* K3AlF6 (space group R-3): a learned potential, harmonic, on a structure that the potential relaxed and DFT didn't wavenumber of the lowest-lying q = 0 optical phonon computed with an ML potential (negative for an unstable mode) 44 cm⁻¹, ω_max(Γ) (MLIP, no LO-TO splitting) 586 cm⁻¹, MLIP-predicted frequency of the softest cell-doubling mode (negative for an unstable mode) -30 cm⁻¹, largest imaginary phonon frequency from a machine-learning potential (given as negative, 0 if none) -30 cm⁻¹, highest phonon frequency from a machine-learned interatomic potential 658 cm⁻¹
* Bi6CaS4 (space group R-3m, No. 166): r2SCAN calculated density 6.88 g/cm3, cohesive energy of the solid 3.10 eV per atom, DOS(EF) 0.096 per eV per atom
* t-lithium iron(III) oxide (space group Pna21, No. 33): r²SCAN+U magnetization M 0.00 Bohr magnetons per atom
* Ga3Li2Ni (space group P-3m1, No. 164): r2SCAN modulus of rigidity 33 GPa, elastic modulus 87 GPa
* Ag4CaMg8 (space group I4/mmm, No. 139), (111) slab: r2SCAN E_surf 0.87 J m⁻²
* Cd3HgK2Te5 (space group P-1, No. 2): r2SCAN calculated direct band gap 2.02 eV, bandgap calculated with spin–orbit coupling (SOC) 1.82 eV
* AlBa4La4N3O21Ti7 (space group P1, No. 1): r2SCAN atomic volume 12.4 Å3/atom
* AlLa3 (space group Pm-3m, No. 221): anisotropic Eliashberg theory in r²SCAN anisotropic Migdal–Eliashberg critical temperature Tc calculated with r²SCAN 15.6 K; vs measured: superconducting temperature = 6.06 K (roughly, by heat capacity, on a single crystal)